With DFT-HSE06, we obtain for Fe2BiSbO8 (space group Immm) (+0.8% uniaxial strain along [100]) a mean atomic volume of 11 Å³/atom.
Calculations on ordered Hg₀.₅Zn₀.₅Se (space group #122) with DFT-HSE06 yield a mean atomic volume of 26 Å³/atom.
With MACE-MPA-0 (machine-learned potential), we obtain for CdSr₂O₃ (space group #139) (at 16 gigapascals) a mean atomic volume of 14 Å³/atom.
With DFT-PBEsol, we obtain for Al₂InP₂As (space group #119) a mean atomic volume of 23 Å³/atom.
Experiment gives AlNa3P2 (Ibam) a volume of 22.63 Å³/atom (diffraction). With PET-OMAD-S (machine-learned potential), we obtain for AlNa₃P₂ (space group #72) a mean atomic volume of 22 Å³/atom.
In the lab, unstrained Pt (Fm-3m) shows a volume of 15.09 Å³/atom (diffraction). With SOGGA, we obtain for Pt (+0.5% isotropic strain within the (110) plane) a mean atomic volume of 15 Å³/atom.
With DFT-PBEsol, we obtain for Ti₂PbO₅ (space group #59) a mean atomic volume of 14 Å³/atom.
Calculations on Sc2Se (space group P4/nmm) with MACE-MPA-0 (machine-learned potential) yield a mean atomic volume of 22 Å³/atom.
With PET-OMat-S+D3(BJ) (machine-learned potential), we obtain for CaH₂S₂ (space group #164) a mean atomic volume of 18 Å³/atom.
With DFT-PBEsol, we obtain for ZnLiCsSe₂ (space group #119) a mean atomic volume of 25 Å³/atom.
With DFT-HSE06, we obtain for Al3NPAs (space group P3m1) a mean atomic volume of 18 Å³/atom.
Calculations on Ti6PdSb2 (space group P-62m) with PET-OMAD-S (machine-learned potential) yield a mean atomic volume of 18 Å³/atom.
Calculations on Y2NbVO8 (space group I-4m2) with DFT (LDA) yield a mean atomic volume of 13 Å³/atom.
Experimentally, unstrained CuScO2 (R-3m) has a volume of 12.75 Å³/atom (diffraction). With r2SCAN+D3(BJ)-ATM, we obtain for delafossite CuScO₂ (space group #166) (ε_[11̄00] = -1.6%, uniaxial) a mean atomic volume of 12 Å³/atom.
In the lab, CuLaSe2 (P21/c) shows a volume of 23.06 Å³/atom (diffraction). With PET-OMAD-S (machine-learned potential), we obtain for CuLaSe₂ (space group #12) a mean atomic volume of 25 Å³/atom.
With DFT-r2SCAN, we obtain for SnCu₂Te₃ (space group #44) (+1.6% isotropic strain within the (001) plane) a mean atomic volume of 29 Å³/atom.
With r2SCAN+D3(BJ), we obtain for V₂S₅ (space group #11) a mean atomic volume of 20 Å³/atom.
Calculations on B2 AlPt (space group #221) with BEEF-vdW yield a mean atomic volume of 15 Å³/atom.
With OFR2, we obtain for PbMgSSe (space group R3m) a mean atomic volume of 23 Å³/atom.
With MS-PBEl, we obtain for Al₃Ni₂Ru (space group #123) a mean atomic volume of 12 Å³/atom.
Calculations on W₂VC₂N (space group #38) with SOGGA yield a mean atomic volume of 10 Å³/atom.
Calculations on BeTe (space group #216) (ε_[001] = +1.5%, uniaxial) with MACE-MPA-0 (machine-learned potential) yield a mean atomic volume of 23 Å³/atom.
With DFT-r2SCAN, we obtain for ZnPd₃Fe₂ (space group #123) a mean atomic volume of 14 Å³/atom.
With DFT-r2SCAN, we obtain for In₆CdZn₂Y₃ (space group #12) (ε_[010] = -1%, uniaxial) a mean atomic volume of 23 Å³/atom.
Calculations on Ga₂InP₃ (space group #186) with r2SCAN+SOC yield a mean atomic volume of 22 Å³/atom.
Calculations on CdYAl (space group P63/mmc) with HSEsol+SOC yield a mean atomic volume of 22 Å³/atom.
With optB88-vdW, we obtain for Rb₃Cs₃Cl₂Br₄ (space group #5) a mean atomic volume of 42 Å³/atom.
Calculations on Y₄AsBiSb₂ (space group #65) (-3.6% isotropic strain within the (001) plane) with MACE-MPA-0 (machine-learned potential) yield a mean atomic volume of 28 Å³/atom.
When unstrained CdS (F-43m) is measured, the volume is 24.81 Å³/atom (diffraction). With MS-B86bl, we obtain for rock-salt CdS (ε_[111] = +0.5%, uniaxial) a mean atomic volume of 21 Å³/atom.
Calculations on KSe8 (space group I4/mmm) with r2SCAN+D4 yield a mean atomic volume of 34 Å³/atom.
With DFT-HSE06, we obtain for Ta₂Se₃ (space group #11) (-2.4% isotropic strain within the (100) plane) a mean atomic volume of 19 Å³/atom.
Calculations on Y₃MgC (space group #221) with MACE-MPA-0 (machine-learned potential) yield a mean atomic volume of 25 Å³/atom.